Simulation summary

According to PBE+D3, TeSe in #5 has an ω_max(Γ) of the simulation cell of 177.2 cm^-1.
According to PET-OMat-S (machine-learned potential), a neutral Cd-on-Zn antisite (site 2 of 2) in Zn3CdAs8 in C222 (24-atom cell, from the pure elements) has a defect formation energy of 0.1 eV.
At the PBE level, the (11-20) surface of CrNbC2 in P-6m2 (7.3 Å film) (remark: doubtful) shows a γ_surf of 2.6 J/m².
According to optB88-vdW, a neutral P_Tl center in thallium gold phosphide (TlAuP2) in #160 (28 atoms per supercell) has a density of states N(E) averaged over approximately EF ± 0.4 eV of 0.498 states/eV per atom.
According to r2SCAN, Hf2CN in P-3m1 has a density of states N(E) averaged over approximately EF ± 0.4 eV of 0.273 states/eV per atom.
Measurements on Si3N4 (Fd-3m) find a band gap of 4.8 eV (cubic spinel, powder, soft X-ray absorption and emission spectroscopy). According to PBE0@PBE, cubic silicon nitride has a computed maximum bandgap in the neighbourhood of the Fermi energy of 5.434 eV and a computed occupied-unoccupied gap of 5.434 eV.
According to r2SCAN+D3(BJ)-ATM, a (010)-oriented surface of Al-Cu compound Al2Cu in #63 (thickness t = 17.5 Å) has a WF of 4.5 eV.
In experiments on CoSi2 (Fm-3m), the work function is 4.55 eV (polycrystal). According to r2SCAN, the CaF2-type cobalt disilicide(111) surface (thickness t = 12.3 Å) has a WF of 5.2 eV.
According to HSE06, the Cs2TiCl3Br3(11-20) surface in #160 (thickness t = 3.7 Å) has an E_vac − E_CBM of 4.0 eV.
According to PET-OMat-S (machine-learned potential), Mo3SiC4 in P-43m has an atomic volume of 12 Å^3/atom.
At the r2SCAN level, the (11-20) surface of Ga2BSbAs2 in P3m1 (7.8 Å film) shows an E_vac − E_CBM of 4.2 eV.
According to PBE, a neutral Co vacancy (next to 6 Co, 1 Ge and 6 Si) in Co4GeSi3 in R3 (32-atom cell, from the pure elements) has a defect formation energy of 1.4 eV.